First-principles data

According to GGA-PBEsol, GdB3O6 (C2/c) has a calculated largest eigenvalue gap in the neighborhood of the Fermi level of 3.069 eV and a calculated energy gap between occupied and unoccupied states of 3.069 eV. Experiment gives undoped B6P (R-3m) a band gap of 3.35 eV. At the SCAN level, a neutral B-site vacancy (V_B) (next to 6 B) in boron subphosphide (B6P) (R-3m) (28-site supercell) shows a calculated largest eigenvalue gap in the neighborhood of the Fermi level of 0.794 eV and a calculated energy gap between occupied and unoccupied states of 0.000 eV. According to HSE06@PBE, Pb substituting for Al in GaAlB4N6 (P3m1) (1 in 4) has a calculated largest eigenvalue gap in the neighborhood of the Fermi level of 1.423 eV, a calculated energy gap between occupied and unoccupied states of 1.346 eV, a total magnetic moment per cell of 1 μ_B and a maximum site-projected spin moment of 0.169 μ_B. Measurements on undoped SiC (6H, P63mc) find a band gap of 3.03 eV (0 K, indirect). At the GGA-PBE level, C-site B (B_C) (site 3 of 3) in 6H-carborundum (1 of 24 replaced) shows a calculated largest eigenvalue gap in the neighborhood of the Fermi level of 1.403 eV and a calculated energy gap between occupied and unoccupied states of 0.000 eV.